Within PBEsol, tetragonal ZrTaCP in P4/mmm, #123 is found to have a cell volume per atom of 14.3 Å³/atom. Within PBE, trigonal Co<sub>2</sub>Cu<sub>2</sub>AlIn in P3m1, #156 (2 + 2 superlattice) is found to have a ΔH<sub>f</sub> of 0.23 eV per atom. Cr3Si-type Mo<sub>3</sub>Al was studied in r²SCAN, where its density ρ equals 8.624 g/cm3, its average nearest-neighbor distance equals 2.548 angstrom, its length of lattice vector a equals 4.949 angstrom and its mean nearest-neighbour (NN) distance of aluminum for a coordination number of 12 equals 2.767 angstrom. Experimentally, it has a density of 8.2 g/cm³ and a = 4.95 Å (A15). A sheet of Al2SeS (two layers, parallel, Se over Al) was studied in PBE+D3(BJ), where its calculated minimum direct energy gap equals 2.555 eV. Within PBE, NbWAl10 in P312 (1 + 1 superlattice) (remark: doubtful) is found to have an electronic DOS in a window of about ±0.4 eV centered on the Fermi energy of 0.310 states/eV per atom. tetragonal Li<sub>3</sub>PSe<sub>4</sub> in I-42m, #121 was studied in PBE, where its ΔH<sub>f</sub> equals -0.77 eV per atom. Within rev-vdW-DF2, a sheet of SnBiSbS4 (remark: doubtful) is found to have an E<sub>vac</sub> − E<sub>CBM</sub> of 5.34 eV. Within PBE, orthorhombic HfZrN in Cmmm, #65 (1 + 1 superlattice) is found to have a calculated E<sub>gap</sub> of 0.00 eV. Within r²SCAN, Li2Al3Ag3 in Pmmn (2 + 2 superlattice) is found to have an electronic DOS in a window of about ±0.4 eV centered on the Fermi energy of 0.269 states/eV per atom. A sheet of Ge2Sb2S5 was studied in rev-vdW-DF2, where its calculated E<sub>gap</sub> equals 0.68 eV. Within PBE, orthorhombic PdPtNi<sub>2</sub>Zn<sub>4</sub> in Pmmm, #47 (1 + 1 superlattice) is found to have a density ρ of 10.58 g/cm3, an average nearest-neighbor distance of 2.585 angstrom, a length of lattice vector a of 2.824 angstrom, a lattice parameter b of 3.369 angstrom, a lattice constant c of 11.22 angstrom and a mean nearest-neighbour (NN) distance of palladium for a coordination number of 12 of 2.709 angstrom. Within PBE, orthorhombic Cd<sub>2</sub>ZnS<sub>2</sub>Te in Imm2, #44 (remark: doubtful) is found to have a m<sub>h</sub>* (harmonic average over directions) of 0.197 m_e. A 2D sheet of GaTe (two layers, parallel, Te over Te) was studied in LDA, where its calculated E<sub>gap</sub> equals 0.96 eV. tetragonal ordered EuSe<sub>0.5</sub>Te<sub>0.5</sub> in P4/mmm, #123 was studied in PBEsol, where its calculated E<sub>gap</sub> equals 0.00 eV. Within PET-MAD-S 1.6+D3(BJ) (machine-learned potential), a 2D sheet of ZrSSe (two layers, parallel, Se over Zr) is found to have an interlayer binding energy E<sub>b</sub> of the two sheets of 0.328 J m⁻². Within PBEsol, tetragonal AlInB<sub>4</sub>P<sub>4</sub>As<sub>2</sub> in P-4m2, #115 (2 + 2 superlattice) is found to have a cell volume per atom of 15.6 Å³/atom. Within HSE06@PBE, cubic HfSiO<sub>4</sub> in F-43m, #216 is found to have a calculated E<sub>gap</sub> of 6.37 eV. Measurements on HfSiO4 (amorphous) find a band gap of 6.0 eV. Within LDA, tetragonal In<sub>4</sub>Ga<sub>2</sub>Sb<sub>3</sub>As<sub>3</sub> in P-4m2, #115 (1 + 1 superlattice) is found to have a cell volume per atom of 28.3 Å³/atom. A 2D sheet of WS<sub>2</sub> was studied in PBE+D3(BJ), where its ionization potential (IP) equals 5.65 eV. Al in Fm-3m was studied in PBE, where its electronic DOS in a window of about ±0.4 eV centered on the Fermi energy equals 0.395 states/eV per atom, its direction-averaged ω<sub>p</sub> equals 12.47 eV and its direction-averaged ρλ equals 5.002 10⁻¹⁶ Ω m². Experimentally, Al (Fm-3m) has a plasma energy of 14.98 eV and a product of resistivity and mean free path of 7.6 10⁻¹⁶ Ω m² (single crystal, by Fuchs' model, residual resistivity against thickness). Within PET-MAD-S 1.6 (machine-learned potential), monoclinic ZrTiTa<sub>2</sub>Si<sub>3</sub>Ge in Pm, #6 (1 + 1 superlattice) is found to have a ΔH<sub>f</sub> of -0.39 eV per atom. Within PBE0+D3(BJ)-ATM, CuAgAl2Se4 in Pc (2 + 2 superlattice) is found to have a calculated E<sub>gap</sub> of 2.74 eV. Within PBE, orthorhombic ZrGeSi in Fdd2, #43 is found to have a ΔH<sub>f</sub> of -0.55 eV per atom. hexagonal Gd2O3 in P-3m1 was studied in PBE, where its length of lattice vector a equals 3.741 angstrom, its lattice constant c equals 5.963 angstrom, its density ρ equals 8.329 g/cm3, its average nearest-neighbor distance equals 2.324 angstrom and its mean nearest-neighbour (NN) distance of gadolinium for a coordination number of 7 equals 2.425 angstrom. Measurements on Gd2O3 (cubic, Ia-3) find a density of 7.41 g/cm³.